Simulation summary

* Ca4MgCu [F-43m], (110) surface: r²SCAN surface energy 0.64 J/m²
* Tl3TaS4 [I-43m]: r²SCAN rigidity modulus 6 GPa, tensile modulus 17 GPa
* orthorhombic Er3Sb2Se [Immm]: r²SCAN bulk modulus B_0 73 GPa
* triclinic Mn7HgBa16I48 [P-1]: r2SCAN+U+rVV10 (remark: the magnetic order is undecided) net magnetization 0.07 μB/atom
* trigonal Hf5K4O12 [P-3m1]: r2SCAN+rVV10 mass density 6.91 g/cm3, formation energy with respect to competing phases -22 meV atom⁻¹, E_coh 6.68 eV per atom
* Zr2PbN [P63/mmc]: r²SCAN ΔH_f -1.11 eV per atom
* triclinic AuAg7Pd4 [P-1]: r2SCAN+rVV10 bulk modulus B_0 142 GPa
* hexagonal InY4N3 [P63/mmc]: r²SCAN atomic volume 17.9 Å³/atom
* Cu2MgSnS4 [I-4]: derived from HSE06, and from the study of doping limits (r2SCAN, against HSE06's band edges) energy difference between the n-type and p-type doping limits 0.63 eV
* Ba2InNbO6 [Fm-3m]: HSE06 net magnetization 0.00 μB/atom
* hexagonal ZnAu [P63/mmc]: r2SCAN with the RPA's correction RPA-corrected mean E_vac for a set of vacancies 0.88 eV
* orthorhombic Sr2Na3SbO6 [Fddd]: r²SCAN mass density 4.45 g/cm3, formation energy with respect to competing phases 11 meV atom⁻¹, E_coh 4.41 eV per atom
* hexagonal ZrScN [P-6m2], Mg interstitial defect: r²SCAN single-Mg insertion potential -0.30 V, effective volume of one added magnesium atom 15.7 Å^3, difference in total cell magnetic moment (with minus without one interstitial Mg atom) 0.01 Bohr magnetons
* GeSi3 [P-4m2], interstitial Al: the study of a defect (r2SCAN, against HSE06's band edges) defect formation energy for a midgap Fermi level, minimized over the allowed atomic chemical potentials 2.65 eV, energy to form the interstitial from its elemental reservoir at a mid-gap Fermi level 2.65 eV
* monoclinic Zn4Hg4Mg8TeS15 [Cm], (010) surface: r²SCAN surface energy 0.64 J/m²
* Rb2Pd3S4 [Fddd], (001) surface: r²SCAN ionization potential 3.76 eV
* calcite-type InBO3 [R-3c]: the study of doping limits (r2SCAN+rVV10, against HSE06's band edges) upper limit of the Fermi level under n-type doping, measured down from the CBM -0.67 eV
* wurtzite-stannite MgCu2SiS4, Na interstitial defect: r2SCAN, against HSE06's band edges donor level below the CBM 0.70 eV, acceptor energy level E_A measured from the top of the valence band 2.36 eV, deepest defect level measured from the nearest band edge 0.70 eV
* monoclinic Zn2Cd3TeSe4 [Cm]: r2SCAN+rVV10 net magnetization 0.00 μB/atom
* tetragonal AlKTe2 [I4/mcm], (110) surface: band alignment in G0W0 (on r2SCAN's bands) (remark: about 1.3 eV more on a face of like energy) limiting overpotential available for splitting neutral water at the most stable facet from one-shot GW -0.85 eV
* tetragonal Zr6CN2 [P42/mnm], (001) surface: r²SCAN surface energy 2.31 J/m²
* monoclinic Nb3LaO9 [C2/m], carriers: electrons: HSE06 smallest HSE06 direct gap between the first and second conduction bands near the band edge (up to 5 eV) 0.04 eV
* BaIn2Te2Se2 [Cccm]: r²SCAN mass density 5.17 g/cm3, formation energy with respect to competing phases 16 meV atom⁻¹, E_coh 3.46 eV per atom
* In3AlN4 [Cm]: HSE06 calculated minimum direct band gap 1.41 eV
* pyrochlore Sn2Nd2O7: r2SCAN0 atomic volume 13.3 Å³/atom
* monoclinic WV15C8 [Cm]: r²SCAN mass density 6.64 g/cm3, formation energy with respect to competing phases 22 meV atom⁻¹, E_coh 6.33 eV per atom, total DOS at the Fermi energy 0.47 per eV per atom
* orthorhombic AlPt2Ba [Pmmn]: r²SCAN atomic volume 23.7 Å³/atom
* monoclinic Ca7GeRu16O48 [Cm], (001) surface: PBEsol (remark: may be polar) surface energy 0.53 J/m²
* orthorhombic Sc4TeS2 [Cmcm], (131) surface: PBEsol work function Φ 3.30 eV
* tetragonal Sn3La6O2 [I4/mmm]: r²SCAN γ (most stable face and termination) 0.54 J/m², work function Φ for the most stable facet and termination 2.79 eV
* YIr2Si2 [I4/mmm]: r²SCAN atomic volume 16.4 Å³/atom [lab value: YIr2Si2 (P4/nmm): volume 16.12 Å³/atom (293 K, diffraction)]
* Y4HgSe2 [Cmcm], (131) surface: r2SCAN+rVV10 surface energy 1.08 J/m²